Relaxed structures from a DFT study of Rh on In's site in InP (F-43m)

They can include metastable forms and reference structures, such as a clean host or a free molecule. Learned potentials proposed many of the starting structures, and made any amorphous part.

A periodic cell (In26P27Rh, charge -2), relaxed in HSE06 with forces of up to 0.23 eV/Å left:
54
Lattice="-8.8286 0 8.8286 0 8.8286 8.8286 -8.8286 8.8286 0" pbc="T T T"
P -4.409 4.407 4.42
P -7.338 7.352 4.41
P -10.281 10.303 4.404
In -5.882 5.89 5.906
In -8.811 8.831 5.876
In -11.773 11.753 5.892
P -7.352 4.396 7.372
P -10.298 7.369 7.367
P -4.379 7.352 7.358
P -13.269 10.302 7.374
P -7.334 10.302 7.358
P -10.297 13.231 7.357
Rh -8.822 0.083 8.84
In -8.822 5.885 8.836
In -11.796 8.832 8.846
In -5.847 8.832 8.827
In -8.82 11.775 8.837
In -14.758 11.74 8.91
In -11.687 14.774 8.873
P -10.084 16.313 10.122
P -16.261 10.182 10.242
P -10.288 4.396 10.303
P -13.263 7.352 10.317
P -7.343 7.367 10.306
P -10.306 10.301 10.315
P -4.37 10.302 10.298
P -7.342 13.234 10.315
P -13.226 13.272 10.297
In -17.583 11.747 11.742
In -8.855 14.767 11.721
In -11.661 17.619 11.687
In -11.762 5.891 11.766
In -8.831 8.831 11.795
In -14.74 8.893 11.755
In -11.782 11.798 11.795
In -5.873 11.75 11.776
In -14.686 14.732 11.794
P -10.287 13.27 13.244
P -10.302 7.353 13.264
P -13.233 10.301 13.252
P -7.361 10.302 13.271
P -16.181 13.271 13.26
P -13.233 16.241 13.252
In -11.729 8.896 14.749
In -14.685 11.798 14.709
In -11.783 14.729 14.708
In -8.89 11.747 14.759
In -17.618 14.77 14.781
In -14.809 17.618 14.812
P -13.242 13.271 16.207
P -10.203 10.184 16.263
P -16.384 16.316 16.382
In -11.711 11.739 17.588
In -14.783 14.775 17.624

A periodic cell (In26P27Rh, charge -2), relaxed in DD-RSH-CAM with forces of up to 0.27 eV/Å left:
54
Lattice="-8.8286 0 8.8286 0 8.8286 8.8286 -8.8286 8.8286 0" pbc="T T T"
P -4.409 4.408 4.42
P -7.339 7.35 4.412
P -10.284 10.302 4.405
In -11.78 5.898 5.881
In -5.884 5.886 5.907
In -8.811 8.832 5.876
In -11.771 11.756 5.893
P -7.354 4.392 7.372
P -10.297 7.371 7.368
P -4.381 7.35 7.357
P -13.267 10.302 7.37
P -7.334 10.303 7.359
P -10.296 13.239 7.358
Rh -8.823 0.097 8.84
In -8.822 5.884 8.836
In -11.796 8.833 8.845
In -5.847 8.832 8.828
In -8.821 11.777 8.836
In -14.755 11.735 8.908
In -11.688 14.779 8.878
P -10.1 16.328 10.134
P -16.25 10.175 10.247
P -10.286 4.391 10.303
P -13.26 7.35 10.317
P -7.344 7.368 10.305
P -10.307 10.303 10.315
P -4.373 10.302 10.302
P -7.345 13.241 10.313
P -13.226 13.269 10.293
In -17.584 11.739 11.743
In -8.862 14.774 11.72
In -11.671 17.613 11.696
In -11.76 5.887 11.765
In -8.831 8.831 11.795
In -14.731 8.887 11.763
In -11.78 11.8 11.794
In -5.876 11.754 11.774
In -14.688 14.729 11.792
P -10.283 13.268 13.245
P -10.302 7.351 13.262
P -13.232 10.303 13.253
P -7.357 10.301 13.268
P -16.185 13.269 13.259
P -13.233 16.231 13.252
In -11.735 8.891 14.743
In -14.687 11.799 14.71
In -8.889 11.74 14.757
In -17.611 14.777 14.784
In -14.799 17.613 14.803
P -13.241 13.268 16.21
P -10.212 10.179 16.258
P -16.366 16.333 16.373
In -11.715 11.734 17.591
In -14.781 14.78 17.619
